Simulation summary

We ran PET-OMAD-S (machine-learned potential) on the sodium gold zinc oxide NaAuZnO2 (space group I4mm, tetragonal) (under 7.5 GPa) and found that its volume is 13.0 Å³/atom.
We ran PBEsol on ordered In0.5Ga0.5Se (space group I222, orthorhombic) (uniaxial [010] strain of -0.5%) and found that its volume is 24.4 Å³/atom.
We ran PBE on ordered Ba0.5Sr0.5TiO3 (space group P4/mmm, tetragonal) (P4/mmm site ordering, fraction of unlike pairs = 33%) (remark: doubtful: the cells may differ in a second way, such as a distortion that only some of them made, so their differences needn't come from the stated change) and found that its volume is 12.7 Å³/atom.
We ran MACE-MPA-0 (machine-learned potential) on the vanadium niobium oxide VNbO4 (space group Cmmm, orthorhombic) and found that its volume is 11.6 Å³/atom.
When SbSeI (space group Pnma) (+2.4% biaxial strain in the (100) plane) is calculated with PET-OMAD-S+D3(BJ) (machine-learned potential), the volume is 28.8 Å³/atom. Experiment gives unstrained SbSeI (Pnma) a volume of 31.15 Å³/atom (diffraction).
We ran PBE on the copper yttrium tin sulfide CuY2SnS6 (space group P-6m2, hexagonal) and found that its volume is 23.9 Å³/atom.
When ordered Sn0.5Ge0.5Se (space group P4/mmm, tetragonal) is calculated with PBEsol, the volume is 24.0 Å³/atom.
When intermetallic LiCaIn2 (space group F-43m, cubic) is calculated with PET-MAD-S 1.6 (machine-learned potential), the volume is 23.8 Å³/atom.
When ClO4Rb (space group F-43m, cubic) (+2.4% equibiaxial strain in (001)) is calculated with PBE, the volume is 20.6 Å³/atom. In experiments on unstrained ClO4Rb (F-43m), the volume is 18.65 Å³/atom (diffraction).
We ran LAK on intermetallic TaW3 (space group Cmmm, orthorhombic) and found that its volume is 16.7 Å³/atom.
When the yttrium tantalum carbide YTaC2 (space group R-3m, rhombohedral) is calculated with PBE, the volume is 13.1 Å³/atom.
When InGa2BN4 (space group P3m1) (at 4 GPa) is calculated with GFN1-xTB (tight binding), the volume is 11.6 Å³/atom.